Calculated properties

compound  space group  case  functional  remark  top zone-centre optical mode [cm⁻¹]  observed
ZrSnSSe$_{3}$  P3m1, #156  -  LDA  without LO-TO splitting  301  -
Zn$_{5}$Se$_{3}$Te$_{2}$  R3m, #160  -  GGA-PBEsol  without LO-TO splitting  235  -
YCuIn  P6$_{3}$/mmc, #194  -  HSE  without LO-TO splitting  186  -
Hg$_{4}$ZnSe$_{4}$Te  Imm2, #44  -  r²SCAN  without LO-TO splitting  189  -
CaMg$_{3}$O$_{4}$  Cmmm, #65  -  PET-OMAD-S (machine-learned potential)  without LO-TO splitting  564  -
WV  Pm-3m  -  HSEsol  without LO-TO splitting  297  -
AuGePSe  R3m, #160  -  PET-OMat-S (machine-learned potential)  without LO-TO splitting  351  -
HfZrMo2Si2  I4mm  -  r²SCAN  without LO-TO splitting  360  -
HfTiMoNi  P4mm, #99  -  GGA-PBEsol  without LO-TO splitting  281  -
ScAlN$_{2}$  R3m, #160  -  GGA-PBEsol  without LO-TO splitting  762  -
PtSBr$_{2}$  P2$_{1}$/m, #11  -  r2SCAN+rVV10  without LO-TO splitting  395  -
In$_{2}$Al$_{3}$As$_{3}$P$_{2}$  R3m, #160  under 1.5 GPa pressure  r²SCAN  without LO-TO splitting  460  -
NiCo$_{2}$Si$_{3}$  P4/mmm, #123  -  GGA-PBEsol  without LO-TO splitting  381  -
Cd4ZnTe5  I-4m2  -  PET-OMat-S+D3(BJ) (machine-learned potential)  without LO-TO splitting  178  -
Al$_{3}$PAsSb  P3m1, #156  biaxial ε$_{∥}$ = +0.8%, (11-20) plane  GGA-PBEsol  without LO-TO splitting  418  -
cesium bromide (CsBr)  P6$_{3}$/mmc, #194  relaxed from P63/mmc  GGA-PBEsol  without LO-TO splitting  90  CsBr (Pm-3m): highest zone-centre phonon 76.39 cm⁻¹ (measured phonon dispersion)
titanium dioxide (TiO$_{2}$)  C2/m, #12  -  PET-OMat-S (machine-learned potential)  without LO-TO splitting  767  TiO2 (rutile, P42/mnm): highest zone-centre phonon 826 cm⁻¹ (Raman-active B2g mode)
MnFe2Pt  R-3m  on the lattice of MnFe2Ni  r²SCAN  without LO-TO splitting  352  -
B1 tantalum carbide  -  uniaxial strain ∥ [111]: +3%  PET-MAD-S 1.6 (machine-learned potential)  without LO-TO splitting  511  -
HfSeTe  P3m1, #156  -  optB88-vdW  without LO-TO splitting  190  -
MgAs$_{2}$  I4$_{1}$22, #98  -  PET-OMAD-S (machine-learned potential)  without LO-TO splitting  292  -
Mg$_{2}$Hg$_{3}$Se$_{3}$Te$_{2}$  R3m, #160  biaxial ε$_{∥}$ = -3%, (0001) plane  GGA-PBEsol  without LO-TO splitting  314  -
helium (He)  Pm-3n, #223  -  SevenNet-l3i5+D3(BJ) (machine-learned potential)  without LO-TO splitting  247  -
Ca$_{2}$NI  P6$_{3}$/mmc, #194  biaxial ε$_{∥}$ = +2%, (10-10) plane  r²SCAN  without LO-TO splitting  462  -
Nb$_{2}$CSi  P6$_{3}$/mmc, #194  -  r²SCAN  without LO-TO splitting  599  -
Ag$_{3}$Cd$_{2}$BiO$_{6}$  C2/m, #12  biaxial ε$_{∥}$ = -2%, (010) plane  MACE-MPA-0 (machine-learned potential)  without LO-TO splitting  536  -
NaCuGa$_{2}$O$_{4}$  P-6m2, #187  -  MACE-MPA-0 (machine-learned potential)  without LO-TO splitting  671  -
GeBiTe$_{3}$  R-3, #148  +4.5% strain along the [1-100] axis, no transverse cell relaxation  r2SCAN+D3(BJ)  without LO-TO splitting  288  -
Y$_{4}$AsP$_{2}$Se  P2/m, #10  biaxial ε$_{∥}$ = +0.75%, (001) plane  r²SCAN  without LO-TO splitting  302  -
AuAgIn$_{3}$Sn  Pmm2, #25  under 4.5 GPa pressure  HSE  without LO-TO splitting  168  -
Hf2CrN3  Immm  +1.5% biaxial strain in the (001) plane, other dimensions held  MACE-MPA-0 (machine-learned potential)  without LO-TO splitting  484  -
HfV2N  P4/nmm  -  GGA-PBEsol  without LO-TO splitting  548  -